DFT results

HSE06 hybrid DFT predicts that AuAlSe2 in R-3m has a volume of 23.0 Å³/atom.
DFT (PBEsol) gives Cl6NiRa in R-3m a volume of 23.9 Å³/atom.
MACE-MPA-0 (machine-learned potential) gives Mn6SnZn in Pm (8 GPa) (remark: doubtful) a volume of 12.3 Å³/atom.
r2SCAN meta-GGA gives AsPd2 in Cmc2_1 a volume of 15.7 Å³/atom. In experiments on it, the volume is 14.98 Å³/atom (diffraction).
SG4 predicts that CuV2 in Fmmm (+0.8% isotropic strain within the (001) plane) has a volume of 12.6 Å³/atom.
DFT (PBEsol) gives Co2Fe3Mn6Ni in Cc a volume of 10.1 Å³/atom.
PET-OMat-S (machine-learned potential) predicts that Cd4Hg2SeTe5 in Cm (3 GPa) has a volume of 33.0 Å³/atom.
r²SCAN-L gives Ga5Te6 in C2/m a volume of 26.5 Å³/atom.
r2SCAN meta-GGA predicts that MoCoNi2 in P4/mmm has a volume of 11.5 Å³/atom.
rVV10 predicts that NbSe2Te2Zr in C2/m has a volume of 27.0 Å³/atom.
r²SCAN+D3(BJ) predicts that CO2 (carbon dioxide) in P4_2/mnm (3 GPa) has a volume of 11.7 Å³/atom. Experimentally, CO2 (Pa-3) at ambient pressure has a volume of 14.82 Å³/atom (150 K, diffraction).
r2SCAN meta-GGA gives ilmenite-type magnesium metagermanate (R-3 ordering, 25% unlike pairs) a volume of 9.7 Å³/atom. When MgGeO3 (R-3) is measured, the volume is 9.67 Å³/atom (diffraction).
PET-OMAD-S (machine-learned potential) predicts that BiSb3Ti2 in Fmm2 has a volume of 21.7 Å³/atom.
SevenNet-l3i5 (machine-learned potential) predicts that Al4CN2S in I-42m has a volume of 12.7 Å³/atom.
r2SCAN meta-GGA predicts that Sn2Pb2SSe3 in P3m1 (at 1.5 GPa) has a volume of 33.1 Å³/atom.
DFT (PBEsol) gives rhombohedral barium titanate a volume of 12.7 Å³/atom. Experiment gives it a volume of 12.84 Å³/atom (diffraction).
PET-OMat-S (machine-learned potential) gives CaFe2Si2 in I4/mmm (uniaxially strained by -2% along [001]) a volume of 15.3 Å³/atom.
DFT (PBEsol) gives V4W in R-3m a volume of 13.6 Å³/atom.
PET-OMat-S (machine-learned potential) gives Fe4Ga5Rh in P4/mmm a volume of 12.5 Å³/atom.
SevenNet-l3i5 (machine-learned potential) gives Hg3Pb3S2Se4 in Cm a volume of 33.0 Å³/atom.
r²SCAN+D4 predicts that C3F6 in P-1 (2 GPa) has a volume of 10.9 Å³/atom.
MS-B86bl gives NiPdSi in P4/nmm a volume of 13.7 Å³/atom.
DFT (PBEsol) predicts that Ba2MnO6V in Fm-3m (10 GPa) has a volume of 11.1 Å³/atom.
DFT (PBEsol) predicts that Co4CuNiAl2 in Cmmm has a volume of 11.1 Å³/atom.
HSE06 hybrid DFT gives CoRu6Si7 in P4/mmm a volume of 11.9 Å³/atom.
r2SCAN meta-GGA predicts that PtNi2Al4 in R-3m has a volume of 15.0 Å³/atom.
r2SCAN meta-GGA predicts that Mg4Nb2O9 in P6_3/m has a volume of 11.0 Å³/atom. As measured, Mg4Nb2O9 (P-3c1) has a volume of 10.79 Å³/atom (diffraction).
SevenNet-l3i5 (machine-learned potential) predicts that Ba2OSb2Sr2 in I4/mmm has a volume of 33.7 Å³/atom.
HSE06 hybrid DFT gives Ba3SrTa2O9 in P63/m (at 6 GPa) a volume of 15.6 Å³/atom. In experiments on Ba3SrTa2O9 (P63/m) at ambient pressure, the volume is 16.35 Å³/atom (diffraction).
PET-OMAD-S (machine-learned potential) predicts that TaGe2 (tantalum digermanide) in P6_222 has a volume of 15.8 Å³/atom. As measured, it has a volume of 15.79 Å³/atom (diffraction).
DFT (PBEsol) predicts that Co2CuFeGe8La4 in Cm (7.5 GPa) has a volume of 17.8 Å³/atom.
PET-OMat-S (machine-learned potential) gives Nb3Co3GeSi2 in P-6 a volume of 13.8 Å³/atom.